rocksalt AsYb by optB88-vdW => volume per atom 24.2 Å^3/atom [experiment: volume 23.12 Å³/atom (diffraction)]
NbBr5 (P-1) by vdW-DF3-opt2 => volume per atom 30.0 Å^3/atom [experiment: volume 30.28 Å³/atom (215 K, diffraction)]
2H-MoSe2 by LAK => volume per atom 22.4 Å^3/atom
inverse spinel CoFe2O4 (Imma) by rev-vdW-DF2 => volume per atom 10.2 Å^3/atom